formula, symmetry, system, theory, remark, theoretical electronic band gap [eV], expt.
(11-20)-oriented HfSiC2 surface, P63mc, 6.7 Å thick film, HSE06@PBE, -, 1.82, -
BiSbTeSe2, R3m, -, PBE0+D3(BJ)-ATM, -, 0.94, "BiSbTeSe2 (tetradymite solid solution, R-3m): band gap 0.3 eV (77 K, scanning tunneling spectroscopy)"
Bi3SbS2Te4, Cm, -, PBE+D4, doubtful: the gap is so narrow that the bands may be crossed or inverted, 0.04, -
YSc2AlN4, Cm, -, HSEsol, -, 1.37, -
(110)-oriented beta-SbO2 surface, -, 10.1 Å thick film, GGA-PBEsol, -, 0.00, bulk SbO2 (phase not stated): optical gap 2.95 eV (UV spectroscopy)
SiC, R-3m, "(11-20) surface, 10.8 Å film", HSE, "doubtful: the step to a band edge, which was taken from another method's bands, may not hold here", 0.15, bulk SiC (3C): band gap 2.3 eV (indirect; same value listed for 0 K and room temperature)
YVAl6, I4mm, "(100) surface, 8.0 Å film", GGA-PBEsol, -, 0.00, -
WMo2, C2/m, -, vdW-DF2, -, 0.00, -
hexagonal H2CdO2, -, "two-dimensional crystal, 1L nanosheet", PBEsol+D3(BJ), -, 2.45, "H2CdO2 (P-3m1): band gap 4.45 eV (nanostructure, 40 nm, optical absorption)"
CdHgZnTe3, Cm, "(010) surface, 4.6 Å film", HSE06@PBE, -, 2.44, -
(110)-oriented chalcopyrite AgInS2 surface, -, 8.2 Å thick film, revTPSS, -, 1.36, "bulk AgInS2 (chalcopyrite, I-42d): band gap 1.9 eV (298 K, low-temperature form)"
LiAlSe2, Cm, -, HSE, -, 1.62, "LiAlSe2 (Pna21): band gap 3.6 eV (powder, optical band gap)"
AgAlO2, P63/mmc, "(11-20) surface, 4.3 Å film", HSE06@PBE, -, 2.86, "AgAlO2 (Pna21): optical gap 2.8 eV (give or take 0.1, at an unstated temperature, by diffuse reflectance, on a powder)"
TaW, -, "(100)-oriented slab, with a thickness of about 8 Å", r²SCAN, -, 0.00, -
Cd2Zn3S5, R3m, "(11-20) surface, 5.9 Å film", PBE+D3(BJ), -, 2.32, -
RbFe2As2, I4/mmm, "(101) surface, 3.6 Å film", GGA-PBE, -, 0.00, "bulk RbFe2As2 (I4/mmm): band gap 0 eV (a metal, no gap)"
Sn3PbS2Se2, -, two-dimensional crystal, HSE, "doubtful: the step to a band edge, which was taken from another method's bands, may not hold here", 1.67, -
HfZrGeSiO8, I-4, -, HSE06@PBE, -, 6.06, -
Sn2SSe, -, two-dimensional crystal, LDA, -, 0.74, -
wurtzite GaN, P63mc, "(10-10) surface, 11.0 Å film", GGA-PBEsol, -, 1.62, "bulk GaN (wurtzite, P63mc): band gap 3.5 eV (300 K)"
(110)-oriented thortveitite-type Cd2As2O7 surface, C2/m, 5.5 Å thick film, GGA-PBE, -, 1.99, -
LiInF4, Cmmm, -, GGA-PBE, -, 4.60, -
LiNbO3-type LiTaO3, -, -, HSE06+D3(BJ), -, 5.38, band gap 4.7 eV
ZrGeSi2N4O2, P1, -, GW (G0W0@PBE), -, 5.31, -
(100)-oriented In3P2As surface, I-4m2, 4.3 Å thick film, HSE03, -, 2.18, -
(11-20)-oriented Mg3P2 surface, P-3m1, 8.3 Å thick film, GGA-PBE, -, 0.95, bulk Mg3P2 (Ia-3): band gap 1.6 eV (approximate value)
(001)-oriented LiCoAs surface, P4/nmm, 18.2 Å thick film, r²SCAN, -, 0.00, -
(110)-oriented half-Heusler NbFeSb surface, -, 8.4 Å thick film, r²SCAN, doubtful, 0.00, bulk NbFeSb (F-43m): band gap 0.41 eV (room-temperature FTIR reflectance)
Mo4Se3STe4, -, two-dimensional crystal, HSE, -, 1.92, -
(100)-oriented theta-Al2O3 surface, -, 22.9 Å thick film, WC, -, 4.21, "bulk Al2O3 (θ, C2/m): band gap 7.4 eV"
(100)-oriented PdNiSi2 surface, P21, 4.5 Å thick film, GGA-PBE, -, 0.00, -
(10-10)-oriented WZ AlAs surface, -, 13.8 Å thick film, HSE, -, 2.14, bulk AlAs (F-43m): band gap 2.17 eV (298 K)